Relaxed structures from a DFT study of Ir on Bi's site in SrBi2Ta2O9 (Cmc21)

They can include metastable forms and reference structures, such as a clean host or a free molecule. Learned potentials proposed many of the starting structures, and made any amorphous part.

A periodic cell (Bi15IrO72Sr8Ta16, charge +3, atomic moments summing to 0.9 μB), relaxed in r2SCAN with forces of up to 0.13 eV/Å left:
112
Lattice="0 0 -11.1166 0 11.1055 -5.5583 12.5713 -2.7764 0" pbc="T T T"
Bi 7.729 9.28 -16.59
O 10.555 8.422 -15.489
O 1.694 8.361 -15.408
O 6.29 8.483 -15.193
O 3.964 7.372 -14.103
Ta 10.476 4.177 -13.973
O 8.627 4.55 -14.013
O 0.029 6.692 -14.046
Ta 2.086 6.967 -13.996
Sr 0.01 9.752 -14.01
Bi 5.019 4.003 -13.593
Bi 7.557 6.733 -13.514
Bi 4.954 9.452 -13.427
O 10.474 2.699 -12.717
O 2.214 5.47 -12.723
O 10.445 8.27 -12.728
O 1.729 2.74 -12.629
O 10.903 5.519 -12.621
O 1.708 8.298 -12.627
O 6.301 5.398 -12.333
O 6.279 8.177 -12.311
O 6.083 2.604 -12.212
O 3.974 9.295 -11.362
O 8.604 1.002 -11.309
O 0.033 4.454 -11.324
O 8.642 6.491 -11.309
O 0.028 9.983 -11.315
Sr 12.566 -1.435 -11.217
Ta 10.414 1.357 -11.221
O 3.95 3.647 -11.23
Ta 1.932 4.184 -11.223
Sr 12.567 4.205 -11.2
Ta 10.512 6.956 -11.239
Ta 2.11 9.722 -11.23
O 4.702 0.517 -10.883
Bi 7.699 4.425 -10.805
Bi 5.026 7.061 -10.71
Ir 4.951 2.202 -10.6
O 10.481 2.846 -9.962
O 2.063 0.031 -9.93
O 1.625 2.82 -9.873
O 2.126 5.616 -9.947
O 1.731 8.379 -9.851
O 10.464 8.405 -9.945
O 10.922 0.057 -9.845
O 10.894 5.617 -9.849
O 6.314 5.584 -9.573
O 6.323 2.815 -9.537
O 6.315 8.361 -9.517
O 3.941 1.945 -8.811
O 8.611 -0.982 -8.56
O 8.63 4.531 -8.631
Ta 10.434 -1.342 -8.454
Ta 2.08 1.408 -8.477
O 12.561 3.936 -8.509
Ta 10.498 4.171 -8.465
O 3.973 7.292 -8.522
O 0.069 1.176 -8.445
Sr 0.008 4.179 -8.402
Ta 2.114 6.969 -8.436
Sr 0.01 9.733 -8.428
Bi 7.587 6.669 -8.038
Bi 5.015 9.497 -7.915
Bi 5.033 4.034 -7.753
Bi 7.692 1.2 -7.734
O 2.241 -0.051 -7.179
O 10.437 2.704 -7.183
O 2.12 5.483 -7.17
O 10.511 8.298 -7.158
O 10.871 -0.032 -7.069
O 1.808 2.743 -7.066
O 10.774 5.517 -7.052
O 1.672 8.28 -7.08
O 6.293 -0.122 -6.815
O 6.31 8.101 -6.776
O 6.375 2.695 -6.67
O 6.366 5.432 -6.728
O 8.635 1.031 -5.804
O 0.004 4.416 -5.758
O 3.916 9.15 -5.822
O 0 9.918 -5.755
Sr 0.033 1.402 -5.678
Ta 10.546 1.4 -5.656
O 4.008 3.862 -5.725
Ta 2.128 4.166 -5.657
O 8.594 6.88 -5.699
Ta 10.505 6.933 -5.656
Ta 2.113 9.697 -5.671
Sr 0.002 6.96 -5.649
Bi 7.527 -1.277 -5.129
Bi 5.038 1.506 -5.094
Bi 7.551 4.294 -5.104
Bi 4.96 7.08 -5.149
O 2.141 0.072 -4.395
O 10.476 2.855 -4.382
O 2.125 5.63 -4.384
O 10.892 0.059 -4.298
O 1.715 2.834 -4.3
O 10.839 5.593 -4.281
O 6.268 0.063 -3.98
O 6.301 2.895 -3.931
O 6.268 5.635 -3.946
O 8.66 -0.966 -2.999
O 0.026 1.169 -2.98
O 3.96 1.783 -3.045
Ta 10.518 -1.366 -2.891
Ta 2.111 1.4 -2.883
Sr 0.01 4.178 -2.892
Bi 7.531 1.079 -2.237
O 2.12 -0.08 -1.615
O 10.903 -0.022 -1.503
O 6.498 -0.439 -1.203

A periodic cell (Bi15IrO72Sr8Ta16, charge +3, atomic moments summing to 2.7 μB), relaxed in r2SCAN:
112
Lattice="0 0 -11.1166 0 11.1055 -5.5583 12.5713 -2.7764 0" pbc="T T T"
O 10.479 8.384 -15.491
O 1.702 8.336 -15.418
O 6.222 8.537 -15.118
O 8.629 4.555 -14.106
O 3.942 7.366 -14.091
Ta 10.478 4.167 -14.008
O 0.025 6.666 -14.037
Ta 2.087 6.93 -13.989
Sr 12.57 6.931 -14.025
Bi 5.018 3.932 -13.502
Bi 7.489 6.77 -13.538
Bi 4.898 9.489 -13.472
O 10.482 2.686 -12.73
O 2.261 5.416 -12.735
O 10.405 8.268 -12.742
O 1.711 2.707 -12.638
O 10.872 5.502 -12.639
O 1.692 8.262 -12.622
O 6.301 5.373 -12.333
O 6.246 8.204 -12.319
O 6.098 2.457 -12.097
O 8.617 0.955 -11.381
O 0.071 4.41 -11.313
O 8.626 6.508 -11.312
Ta 10.516 6.948 -11.255
O 12.569 7.2 -11.34
O 3.953 9.295 -11.324
Sr 12.546 -1.444 -11.242
Ta 10.424 1.352 -11.246
Ta 2.011 4.122 -11.223
Sr 12.554 4.156 -11.222
Ta 2.098 9.699 -11.239
O 3.946 3.413 -11.137
Bi 7.399 -1.189 -10.874
Bi 7.705 4.542 -10.732
Bi 4.996 7.091 -10.693
Ir 5.152 2.017 -10.475
O 2.028 0.021 -9.972
O 10.461 2.815 -9.964
O 2.187 5.581 -9.969
O 10.902 0.017 -9.87
O 6.106 0.452 -9.88
O 10.889 5.591 -9.88
O 1.709 8.36 -9.862
O 10.445 8.386 -9.949
O 1.611 2.793 -9.849
O 6.294 3.037 -9.458
O 6.332 5.701 -9.534
O 6.284 8.435 -9.546
O 3.96 1.739 -8.973
O 8.644 4.58 -8.598
O 0.012 6.675 -8.563
Ta 10.386 -1.351 -8.474
O 8.578 -0.917 -8.532
O 0.057 1.131 -8.452
Ta 2.017 1.365 -8.496
Ta 10.497 4.176 -8.467
Ta 2.092 6.936 -8.461
O 3.961 7.277 -8.541
Sr 12.561 1.386 -8.43
Sr -0.001 9.716 -8.437
Bi 4.95 9.517 -7.995
Bi 7.554 6.826 -7.933
Bi 7.548 1.232 -7.85
Bi 4.972 4.153 -7.725
O 2.224 -0.103 -7.217
O 10.477 2.705 -7.191
O 2.123 5.449 -7.193
O 10.407 8.26 -7.168
O 10.879 -0.055 -7.094
O 1.866 2.695 -7.083
O 10.863 5.497 -7.084
O 1.687 8.245 -7.083
O 6.246 -0.121 -6.839
O 6.279 8.247 -6.754
O 6.259 2.704 -6.721
O 6.274 5.517 -6.729
O 8.613 1.037 -5.882
O 0.014 4.367 -5.783
O 12.546 7.142 -5.771
O 3.931 9.298 -5.809
Sr 0.006 1.395 -5.676
Ta 10.491 1.372 -5.694
O 3.99 3.892 -5.704
Sr 12.569 4.146 -5.659
Ta 2.089 4.154 -5.659
O 8.615 6.518 -5.73
Ta 10.473 6.914 -5.669
Ta 2.084 9.674 -5.684
Bi 7.489 -1.275 -5.253
Bi 4.964 7.18 -5.16
Bi 5 1.565 -5.124
Bi 7.555 4.39 -5.096
O 2.098 0.063 -4.418
O 10.476 2.821 -4.397
O 2.093 5.611 -4.388
O 10.855 0.037 -4.322
O 1.705 2.806 -4.309
O 10.886 5.563 -4.298
O 6.29 0.108 -4.082
O 6.277 2.879 -3.869
O 6.214 5.665 -3.946
O 12.554 -1.629 -2.974
O 8.628 -0.928 -3.009
O 3.941 1.753 -3.021
Ta 10.48 -1.381 -2.901
Ta 2.091 1.375 -2.894
Sr 12.564 1.373 -2.897
Bi 7.561 1.083 -2.464
O 2.091 -0.111 -1.647
O 10.9 -0.044 -1.523
O 6.287 -0.217 -1.379

A periodic cell (Bi15IrO72Sr8Ta16, charge +6), relaxed in r2SCAN with forces of up to 0.11 eV/Å left:
112
Lattice="0 0 -11.1166 0 11.1055 -5.5583 12.5713 -2.7764 0" pbc="T T T"
Bi 7.744 9.247 -16.543
O 10.566 8.428 -15.481
O 1.703 8.364 -15.411
O 6.309 8.428 -15.168
O 3.966 7.373 -14.114
Ta 10.473 4.17 -13.971
O 8.614 4.539 -14.048
O 0.025 6.71 -14.038
Sr 12.562 6.946 -14.018
Ta 2.077 6.973 -13.996
Bi 5.077 4.029 -13.658
Bi 7.553 6.734 -13.518
Bi 4.95 9.431 -13.414
O 10.465 2.692 -12.721
O 2.239 5.464 -12.729
O 10.418 8.268 -12.731
O 1.719 2.744 -12.633
O 10.876 5.519 -12.623
O 1.713 8.305 -12.627
O 6.309 5.346 -12.339
O 6.282 8.154 -12.292
O 6.08 2.566 -12.17
O 8.591 0.989 -11.324
O 0.036 4.459 -11.311
O 8.633 6.451 -11.287
O 3.983 9.281 -11.345
O 0.014 9.996 -11.324
Sr 12.556 -1.435 -11.237
Ta 10.391 1.351 -11.22
O 3.943 3.509 -11.218
Ta 1.903 4.195 -11.242
Sr 12.559 4.213 -11.213
Ta 10.545 6.966 -11.234
Ta 2.117 9.723 -11.229
O 5.022 0.473 -10.911
Bi 7.701 4.521 -10.75
Bi 4.968 7.076 -10.69
Ir 5.03 2.176 -10.618
O 2.098 0.046 -9.958
O 10.468 2.848 -9.971
O 2.158 5.617 -9.957
O 1.639 2.827 -9.867
O 10.901 5.621 -9.853
O 1.725 8.384 -9.859
O 10.429 8.409 -9.941
O 10.914 0.049 -9.841
O 6.338 2.823 -9.571
O 6.279 5.597 -9.55
O 6.292 8.354 -9.512
O 3.955 1.963 -9.021
O 8.623 4.541 -8.708
O 8.571 -1.007 -8.569
Ta 10.391 -1.338 -8.457
Ta 2.02 1.387 -8.48
O 12.55 3.94 -8.51
Ta 10.517 4.165 -8.472
O 3.969 7.326 -8.524
O 0.101 1.165 -8.43
Sr 0.001 4.179 -8.404
Ta 2.103 6.966 -8.442
Sr 0.011 9.739 -8.424
Bi 7.555 6.747 -8.035
Bi 4.95 9.482 -7.934
Bi 7.702 1.181 -7.703
Bi 5.036 4.087 -7.652
O 2.283 -0.058 -7.2
O 10.418 2.704 -7.191
O 2.129 5.485 -7.18
O 10.516 8.301 -7.154
O 10.858 -0.04 -7.08
O 1.892 2.737 -7.079
O 10.715 5.518 -7.053
O 1.676 8.28 -7.087
O 6.292 -0.139 -6.777
O 6.303 8.166 -6.79
O 6.366 2.688 -6.666
O 6.362 5.476 -6.71
O 8.63 1.024 -5.785
O 0.013 4.391 -5.779
O 12.566 7.136 -5.756
O 3.925 9.168 -5.819
Sr 0.03 1.421 -5.665
Ta 10.541 1.398 -5.659
O 4.03 3.924 -5.686
Ta 2.117 4.176 -5.654
Ta 10.497 6.936 -5.652
O 8.566 6.964 -5.661
Ta 2.105 9.694 -5.678
Sr 12.566 4.185 -5.645
Bi 7.512 -1.314 -5.154
Bi 5.045 1.473 -5.074
Bi 7.582 4.289 -5.077
Bi 4.919 7.112 -5.142
O 2.146 0.083 -4.406
O 10.49 2.851 -4.389
O 2.108 5.636 -4.384
O 10.866 0.056 -4.297
O 1.725 2.837 -4.307
O 10.818 5.592 -4.29
O 6.28 0.042 -3.966
O 6.337 2.869 -3.901
O 6.213 5.577 -3.912
O 0.017 1.177 -2.981
O 3.971 1.821 -3.036
Ta 10.528 -1.367 -2.882
O 8.632 -0.957 -2.912
Ta 2.115 1.409 -2.887
Sr 12.569 1.406 -2.905
Bi 7.613 1.001 -2.306
O 2.139 -0.077 -1.629
O 10.904 -0.014 -1.504
O 6.396 -0.336 -1.152

A periodic cell (Bi15IrO72Sr8Ta16, charge +5, atomic moments summing to 0.9 μB), relaxed in r2SCAN with forces of up to 0.12 eV/Å left:
112
Lattice="0 0 -11.1166 0 11.1055 -5.5583 12.5713 -2.7764 0" pbc="T T T"
Bi 7.737 9.25 -16.562
O 10.559 8.428 -15.482
O 1.702 8.364 -15.409
O 6.303 8.448 -15.179
O 3.967 7.372 -14.111
Ta 10.472 4.173 -13.971
O 8.618 4.544 -14.036
O 0.028 6.702 -14.041
Sr 12.565 6.949 -14.014
Ta 2.08 6.971 -13.994
Bi 5.06 4.046 -13.652
Bi 7.554 6.73 -13.514
Bi 4.949 9.439 -13.416
O 10.467 2.697 -12.715
O 2.235 5.468 -12.724
O 10.43 8.274 -12.728
O 1.738 2.744 -12.629
O 10.885 5.52 -12.622
O 1.71 8.304 -12.627
O 6.303 5.372 -12.338
O 6.282 8.166 -12.298
O 6.049 2.56 -12.176
O 3.979 9.289 -11.353
O 8.593 0.992 -11.32
O 0.035 4.459 -11.319
O 8.636 6.468 -11.301
O 0.018 9.992 -11.321
Sr 12.556 -1.433 -11.237
Ta 10.394 1.355 -11.218
O 3.951 3.561 -11.174
Ta 1.907 4.192 -11.234
Sr 12.559 4.213 -11.205
Ta 10.531 6.966 -11.236
Ta 2.114 9.723 -11.23
O 4.932 0.472 -10.922
Bi 7.729 4.487 -10.779
Bi 4.999 7.057 -10.701
Ir 4.995 2.166 -10.614
O 2.107 0.045 -9.953
O 10.472 2.847 -9.962
O 2.146 5.617 -9.952
O 1.627 2.827 -9.867
O 10.895 5.622 -9.852
O 1.729 8.384 -9.856
O 10.438 8.41 -9.939
O 10.919 0.052 -9.842
O 6.315 2.798 -9.556
O 6.302 5.584 -9.562
O 6.301 8.351 -9.519
O 3.956 1.956 -8.974
O 8.627 4.546 -8.663
O 8.581 -0.997 -8.566
Ta 10.399 -1.338 -8.458
Ta 2.024 1.392 -8.482
O 12.557 3.941 -8.511
Ta 10.502 4.173 -8.466
O 3.971 7.312 -8.52
O 0.094 1.16 -8.441
Sr 0 4.186 -8.402
Ta 2.103 6.967 -8.44
Sr 0.009 9.738 -8.426
Bi 7.574 6.714 -8.041
Bi 4.964 9.473 -7.939
Bi 7.699 1.191 -7.713
Bi 5.037 4.078 -7.682
O 2.268 -0.052 -7.195
O 10.428 2.708 -7.183
O 2.125 5.487 -7.173
O 10.516 8.304 -7.153
O 10.866 -0.037 -7.079
O 1.867 2.741 -7.079
O 10.75 5.523 -7.051
O 1.672 8.282 -7.085
O 6.296 -0.134 -6.79
O 6.307 8.147 -6.791
O 6.371 2.697 -6.67
O 6.362 5.467 -6.715
O 8.632 1.027 -5.794
O 0.011 4.398 -5.769
O 3.922 9.159 -5.827
Sr 0.031 1.415 -5.666
Ta 10.544 1.399 -5.658
O 4.025 3.905 -5.701
Ta 2.123 4.173 -5.654
O 8.576 6.937 -5.674
Ta 10.501 6.934 -5.653
O 12.57 7.145 -5.744
Ta 2.107 9.694 -5.677
Sr 12.568 4.185 -5.647
Bi 7.515 -1.308 -5.153
Bi 5.042 1.485 -5.074
Bi 7.57 4.291 -5.087
Bi 4.931 7.106 -5.146
O 2.138 0.08 -4.404
O 10.485 2.85 -4.383
O 2.118 5.633 -4.381
O 10.871 0.056 -4.297
O 1.724 2.836 -4.304
O 10.824 5.592 -4.286
O 6.28 0.045 -3.975
O 6.324 2.88 -3.909
O 6.226 5.593 -3.924
O 0.018 1.181 -2.976
O 3.971 1.79 -3.044
Ta 10.525 -1.365 -2.883
O 8.637 -0.95 -2.926
Ta 2.12 1.404 -2.887
Sr 0.002 4.179 -2.901
Bi 7.591 1.008 -2.294
O 2.129 -0.079 -1.624
O 10.902 -0.013 -1.502
O 6.411 -0.364 -1.163

A periodic cell (Bi15IrO72Sr8Ta16, charge +6), relaxed in r2SCAN with forces of up to 0.14 eV/Å left:
112
Lattice="0 0 -11.1166 0 11.1055 -5.5583 12.5713 -2.7764 0" pbc="T T T"
O 10.505 8.376 -15.507
O 1.7 8.332 -15.419
O 6.342 8.479 -15.048
O 8.633 4.459 -14.1
O 3.967 7.439 -14.104
Ta 10.5 4.171 -14.002
O 0.062 6.663 -14.02
Ta 2.108 6.935 -13.996
Sr 0.007 9.69 -14.014
Bi 5.12 3.874 -13.46
Bi 7.52 6.731 -13.454
Bi 4.971 9.491 -13.392
O 2.346 5.393 -12.768
O 10.502 2.654 -12.747
O 10.42 8.25 -12.746
O 1.751 2.686 -12.623
O 10.867 5.496 -12.63
O 1.719 8.247 -12.616
O 6.305 5.324 -12.265
O 6.278 8.157 -12.279
O 6.218 2.308 -12.198
O 4.203 0.7 -11.615
O 8.606 0.924 -11.499
Ta 10.419 1.339 -11.256
O 0.13 4.423 -11.288
O 8.628 6.477 -11.269
O 3.978 9.297 -11.347
O 0.009 9.968 -11.327
Sr 0.004 1.329 -11.241
O 4.04 3.354 -11.194
Ta 2.038 4.146 -11.24
Sr 12.56 4.17 -11.229
Ta 10.51 6.937 -11.23
Ta 2.097 9.693 -11.236
Bi 5.003 7.068 -10.708
Bi 7.575 -1.267 -10.637
Ir 5.097 1.834 -10.626
Bi 7.686 4.483 -10.635
O 2.013 0.022 -9.996
O 6.212 0.374 -9.971
O 10.437 2.811 -9.981
O 2.304 5.601 -9.986
O 10.894 0.017 -9.882
O 10.898 5.578 -9.867
O 1.728 8.364 -9.863
O 10.427 8.394 -9.941
O 1.727 2.806 -9.849
O 6.212 2.941 -9.597
O 6.304 5.669 -9.472
O 6.243 8.429 -9.516
O 3.996 1.632 -9.063
O 8.584 -1.007 -8.653
O 8.638 4.566 -8.552
O 0.048 6.645 -8.58
Ta 10.448 -1.388 -8.474
O 0.064 1.155 -8.485
Ta 2.041 1.348 -8.496
Ta 10.493 4.163 -8.464
Ta 2.058 6.917 -8.457
O 3.961 7.431 -8.495
Sr 0.009 4.13 -8.432
Sr 0.005 9.711 -8.443
Bi 4.841 9.375 -7.974
Bi 7.547 6.87 -7.898
Bi 5.055 4.129 -7.771
Bi 7.608 1.267 -7.727
O 2.227 -0.125 -7.244
O 10.492 2.683 -7.202
O 2.189 5.427 -7.218
O 10.426 8.258 -7.172
O 10.833 -0.072 -7.101
O 1.897 2.671 -7.094
O 10.872 5.478 -7.081
O 1.672 8.218 -7.077
O 6.31 -0.112 -6.714
O 6.331 2.731 -6.721
O 6.241 5.575 -6.71
O 6.329 8.41 -6.737
O 8.63 1.074 -5.769
O 0.047 4.341 -5.808
O 12.553 7.121 -5.765
O 3.917 9.201 -5.8
Sr 0.033 1.394 -5.671
Ta 10.548 1.374 -5.68
O 4.037 3.818 -5.734
Ta 2.148 4.139 -5.665
O 8.606 6.562 -5.724
Ta 10.488 6.901 -5.68
Ta 2.06 9.663 -5.69
Sr 0.01 6.905 -5.644
Bi 7.527 -1.252 -5.077
Bi 5.04 1.552 -5.065
Bi 7.58 4.445 -5.108
Bi 4.986 7.189 -5.086
O 2.145 0.077 -4.442
O 10.534 2.809 -4.39
O 2.15 5.613 -4.41
O 10.885 0.029 -4.321
O 1.736 2.803 -4.309
O 10.871 5.552 -4.295
O 6.377 2.862 -3.865
O 6.193 5.601 -3.864
O 6.363 0.155 -3.826
O 0.004 1.157 -2.982
O 3.965 1.807 -3.04
Ta 10.525 -1.377 -2.888
O 8.663 -0.826 -2.948
Ta 2.104 1.37 -2.893
Sr 0.032 4.149 -2.904
Bi 7.829 1.323 -2.623
O 2.053 -0.17 -1.706
O 10.954 -0.042 -1.513

A periodic cell (Bi15IrO72Sr8Ta16, charge +6), relaxed in r2SCAN with forces of up to 0.29 eV/Å left:
112
Lattice="0 0 -11.1166 0 11.1055 -5.5583 12.5713 -2.7764 0" pbc="T T T"
O 10.333 8.454 -15.522
O 1.696 8.385 -15.381
O 6.358 8.322 -15.052
O 8.599 4.577 -14.111
O 3.951 7.401 -14.091
Ta 10.446 4.212 -13.957
O 0.017 6.706 -13.996
Ta 2.077 6.975 -13.971
Sr 0.027 9.768 -13.979
Bi 7.515 6.752 -13.518
Bi 4.932 9.48 -13.445
O 10.424 2.729 -12.673
O 2.238 5.495 -12.664
O 10.384 8.266 -12.706
O 1.884 2.801 -12.562
O 10.831 5.534 -12.586
O 1.709 8.316 -12.595
O 6.781 2.814 -12.32
O 6.253 5.43 -12.298
O 6.232 8.184 -12.267
O 3.947 9.401 -11.361
O 12.532 7.189 -11.288
Sr 12.56 -1.371 -11.173
Ta 10.243 1.414 -11.174
O 4.553 1.81 -11.161
Ta 1.848 4.236 -11.193
Sr 12.53 4.242 -11.201
O 0.021 4.433 -11.248
O 8.597 6.497 -11.214
Ta 10.543 6.972 -11.191
Ta 2.068 9.744 -11.201
O 8.401 1.19 -11.097
Ir 6.246 1.506 -11.066
Bi 7.597 4.638 -10.674
Bi 4.907 7.134 -10.668
Bi 7.741 -1.551 -10.592
O 2.095 0.073 -9.861
O 10.49 2.886 -9.946
O 2.247 5.64 -9.918
O 10.491 8.435 -9.921
O 6.362 0.085 -9.832
O 10.794 0.11 -9.841
O 1.844 2.864 -9.814
O 10.893 5.635 -9.812
O 1.682 8.394 -9.837
O 6.701 2.698 -9.714
O 6.187 5.661 -9.511
O 6.233 8.415 -9.507
O 8.62 4.616 -8.676
O 8.56 -1.042 -8.57
O 12.478 -1.56 -8.525
O 0.002 6.703 -8.499
O 3.926 7.52 -8.462
Ta 10.511 -1.364 -8.415
Ta 2.224 1.446 -8.401
Sr 12.527 1.385 -8.374
Ta 10.505 4.205 -8.433
Ta 2.049 7.005 -8.392
Sr 0.014 9.804 -8.38
O 4.01 1.764 -8.157
Bi 7.495 6.811 -7.885
Bi 4.94 9.474 -7.89
Bi 4.959 3.924 -7.772
Bi 7.692 1.136 -7.746
O 10.393 2.728 -7.162
O 10.4 8.271 -7.159
O 2.016 -0.021 -7.113
O 2.14 5.523 -7.14
O 10.762 -0.012 -7.036
O 1.652 2.772 -7.049
O 10.822 5.515 -7.034
O 1.65 8.326 -7.037
O 6.293 -0.155 -6.778
O 6.386 2.684 -6.737
O 6.23 5.492 -6.696
O 6.301 8.308 -6.693
O 3.965 3.796 -5.796
O 3.929 9.267 -5.771
O 8.587 1.064 -5.666
O 12.554 1.664 -5.73
O 8.567 6.606 -5.702
O 12.532 7.224 -5.692
Sr 0.019 1.417 -5.629
Ta 10.51 1.422 -5.627
Ta 2.074 4.17 -5.646
Ta 10.474 6.944 -5.631
Sr -0.001 6.981 -5.593
Ta 2.093 9.759 -5.615
Bi 5.032 1.454 -5.264
Bi 7.51 -1.438 -5.248
Bi 7.609 4.395 -5.223
Bi 4.937 7.143 -5.159
O 2.029 0.078 -4.323
O 10.865 0.091 -4.255
O 1.708 2.844 -4.26
O 10.46 2.867 -4.341
O 2.126 5.625 -4.348
O 10.858 5.624 -4.247
O 6.326 0.045 -4.096
O 6.378 2.79 -4.011
O 6.182 5.519 -3.912
O 8.614 -0.979 -3.089
O 4.003 1.746 -3.1
Bi 7.797 1.099 -2.951
Ta 2.177 1.439 -2.853
Sr 12.539 1.405 -2.877
O 12.545 -1.497 -2.818
Ta 10.51 -1.357 -2.844
Bi 5.212 3.976 -2.611
O 2.118 -0.034 -1.568
O 10.704 0.025 -1.445
O 6.461 0.19 -1.295

A periodic cell (Bi15IrO72Sr8Ta16, charge +4), relaxed in r2SCAN with forces of up to 0.24 eV/Å left:
112
Lattice="0 0 -11.1166 0 11.1055 -5.5583 12.5713 -2.7764 0" pbc="T T T"
O 10.401 8.444 -15.506
O 1.699 8.389 -15.376
O 6.344 8.346 -15.073
O 8.609 4.562 -14.095
O 3.96 7.39 -14.086
Ta 10.455 4.22 -13.961
O 0.027 6.706 -13.991
Ta 2.09 6.985 -13.973
Sr 0.02 9.789 -13.966
Bi 7.536 6.758 -13.48
Bi 4.94 9.489 -13.435
O 10.45 2.747 -12.66
O 2.244 5.498 -12.667
O 10.478 8.301 -12.7
O 1.895 2.812 -12.553
O 10.826 5.55 -12.583
O 1.717 8.317 -12.594
O 6.534 2.677 -12.418
O 6.265 5.408 -12.328
O 6.245 8.196 -12.276
O 3.945 9.429 -11.367
O 8.595 6.647 -11.288
O 12.547 7.167 -11.264
Sr 12.554 -1.36 -11.179
Ta 10.215 1.44 -11.171
O 4.348 1.465 -11.18
Ta 1.851 4.254 -11.191
Sr 12.513 4.276 -11.182
O 0.029 4.459 -11.225
Ta 10.486 6.992 -11.189
Ta 2.063 9.748 -11.197
O 8.379 1.269 -11.117
Ir 6.04 1.405 -11.051
Bi 7.679 4.501 -10.742
Bi 4.988 7.089 -10.683
Bi 7.703 -1.529 -10.638
O 2.112 0.073 -9.856
O 10.469 2.905 -9.923
O 2.286 5.643 -9.921
O 10.519 8.453 -9.905
O 10.777 0.134 -9.837
O 1.871 2.88 -9.816
O 10.833 5.648 -9.803
O 1.711 8.399 -9.828
O 6.418 0.101 -9.716
O 6.493 2.698 -9.737
O 6.275 5.637 -9.562
O 6.261 8.416 -9.52
O 12.514 -1.521 -8.558
O 8.586 -1.07 -8.561
O 8.614 4.59 -8.499
O 0.028 6.714 -8.529
O 3.948 7.484 -8.457
Ta 10.508 -1.345 -8.422
Sr 12.523 1.405 -8.36
Ta 2.192 1.451 -8.398
Ta 10.471 4.221 -8.407
Ta 2.058 7.006 -8.395
Sr 0.011 9.811 -8.394
O 3.983 1.77 -8.133
Bi 7.525 6.749 -7.941
Bi 4.956 9.44 -7.909
Bi 7.661 1.162 -7.846
Bi 4.971 3.893 -7.824
O 1.994 -0.015 -7.113
O 10.457 2.739 -7.136
O 2.121 5.524 -7.14
O 10.43 8.288 -7.143
O 10.799 -0.003 -7.033
O 1.637 2.777 -7.041
O 10.892 5.533 -7.028
O 1.665 8.327 -7.036
O 6.301 -0.13 -6.789
O 6.383 2.683 -6.756
O 6.239 5.479 -6.725
O 6.313 8.274 -6.707
O 3.961 3.797 -5.829
O 3.935 9.271 -5.77
O 8.6 1.056 -5.681
O 0.003 4.441 -5.698
O 8.604 6.589 -5.718
O 12.563 7.234 -5.688
Sr 0.007 1.409 -5.62
Ta 10.476 1.416 -5.621
Ta 2.07 4.173 -5.646
Ta 10.488 6.949 -5.635
Sr 0.009 6.972 -5.597
Ta 2.1 9.763 -5.617
Bi 5.036 1.465 -5.275
Bi 7.541 -1.366 -5.221
Bi 7.605 4.39 -5.249
Bi 4.966 7.132 -5.172
O 2.029 0.086 -4.32
O 1.719 2.848 -4.254
O 10.471 2.867 -4.331
O 2.145 5.63 -4.346
O 10.875 0.089 -4.248
O 10.878 5.624 -4.245
O 6.316 0.072 -4.069
O 6.366 2.817 -4.034
O 6.206 5.534 -3.951
O 8.612 -0.984 -3.064
O 3.995 1.745 -3.103
Sr 12.537 1.411 -2.882
O 12.561 -1.478 -2.799
Ta 10.485 -1.334 -2.838
Bi 7.718 1.172 -2.842
Ta 2.171 1.443 -2.85
Bi 5.187 4.014 -2.631
O 2.124 -0.034 -1.568
O 10.699 0.044 -1.433
O 6.493 0.062 -1.226
